| crystal | space group | case | lab value | functional | remark | theoretical VBM–CBM gap [eV] |
|---|---|---|---|---|---|---|
| Pt2VZrSe8 | No. 10 | - | - | rVV10 | - | 0.00 |
| CaCsI3 | No. 63 | in the CsPbI3 lattice | - | evGW@r²SCAN | - | 6.82 |
| Sn4SSe3 | C2/m | -0.8% uniaxial strain along [001] | unstrained Sn4SSe3 (alloy, Pnma): band gap = 0.99 eV (77 K) | optB86b-vdW | - | 0.00 |
| MnMoAs2 | Pmn21 | spins up-down-up-down | - | GGA-PBEsol | - | 0.00 |
| Co3IrZr2 | No. 166 | - | - | r²SCAN | - | 0.00 |
| hexagonal ZrO | - | at p = 15 GPa | - | mBEEF | - | 0.00 |
| HfTeF2 | No. 59 | - | - | GGA-PBEsol | - | 0.19 |
| Cs2AuP | Cmcm | - | - | MS2 | doubtful: the result may owe much to the strain of another method's geometry | 0.97 |
| Al3NiCo4 | No. 99 | [001]–[100] shear strain: +2.25% | - | r²SCAN | - | 0.00 |
| MoPt3 | R-3m | - | - | HISS | - | 0.00 |
| V3WP4 | No. 6 | - | - | HISS | - | 0.00 |
| C2H6Cl2SSe | No. 4 | - | - | rVV10 | - | 2.33 |
| KPH | P1 | - | - | GW (G0W0@r²SCAN) | - | 3.70 |
| SnNaAs | No. 186 | - | band gap = 0.65 eV (powder, diffuse reflectance) | TASK | - | 1.21 |
| Ga2CuTe4 | No. 39 | - | - | HSE | - | 0.00 |
| Tl4SiGeS10 | No. 1 | - | - | GGA-PBEsol | - | 0.99 |
| IrCo3Ti4Sb4 | No. 215 | - | - | RS-DDH | - | 0.98 |
| Cu2MgCaAs2 | No. 164 | in the CaMgCu2P2 lattice | - | HSE | - | 0.00 |
| chalcopyrite ZnGeAs2 | - | at p = 0.5 GPa | ZnGeAs2 (chalcopyrite, I-42d) at ambient pressure: band gap = 1.15 eV (at Γ) | r²SCAN | - | 0.67 |
| Sn4PtIrCaSr | No. 38 | (001) biaxial strain, ε = -1% | - | HSE | - | 0.00 |
| BiBa2O3F | No. 129 | - | - | r²SCAN | - | 1.44 |
| C4H9N5 | No. 15 | (001) in-plane biaxial strain of -1.5%, no out-of-plane cell relaxation | - | rVV10 | - | 4.99 |
| In2Ag6Cu3 | No. 12 | in the Au3Ag6In2 lattice | - | HSE | - | 0.00 |
| GeCu2O4 | C2/c | -1.5% biaxial strain in the (110) plane | - | HSE | - | 3.16 |